Calculations on Er3CuGeS7 [P63] with r2SCAN yield an ab-plane effective electron mass of 0.96 m0 and an electron effective mass along c of 0.41 m0. When ScNiSb (F-43m) is measured, the band gap is 0.38 eV (Arrhenius fit of resistivity). With HSE06, we obtain for ScNiSb [P63/mmc] a computed bandgap of 0.00 eV. With r2SCAN+rVV10, we obtain for Cs2IF [P4/nmm] a 5p-projected electron count per Cs site in the occupied bands of 6.0, a VBM-referenced center of mass of the occupied Cs 5p partial DOS of -6.35 eV, a 5p-projected electron count per I site in the occupied bands of 5.7, a VBM-referenced center of mass of the occupied I 5p partial DOS of -0.22 eV, a 2p-projected electron count per F site in the occupied bands of 5.9 and a VBM-referenced center of mass of the occupied F 2p partial DOS of -1.15 eV. With r2SCAN+U, we obtain for CuNi2AsO6 [R3] a Pugh ratio (K/G) of 2.18, a longitudinal acoustic velocity of 7.21 km/s, a shear sound velocity of 3.85 km/s, a Debye-averaged speed of sound of 4.30 km/s, a characteristic Debye temperature Θ of 603 K and a minimum lattice thermal conductivity of 1.8 W/mK. With HSE06, we obtain for Sr2RhIrO8 [P-1] a computed Eg^dir of 1.16 eV. With r2SCAN, we obtain for TiV5Mn4 [P4/mmm] a spontaneous magnetization of 0.096 T and a spin polarisation at the Fermi level of -5 %. Calculations on Ni4Al [I4/m] with r2SCAN yield a shear modulus of 86.1 GPa, a tensile modulus of 226 GPa, a Poisson's ratio ν of 0.31, a density ρ of 7.96 g/cc, a bulk modulus of 201 GPa and a universal anisotropy index A^U of 1.4. With r2SCAN, we obtain for Sc2ZrNi4Ge2Si2 [Immm] an abs. cross section per particle volume (small sphere in water, 400–700 nm) of 14 μm²/μm³ and an abs. cross section per particle volume (small sphere in water, 700–1350 nm) of 5.0 μm²/μm³.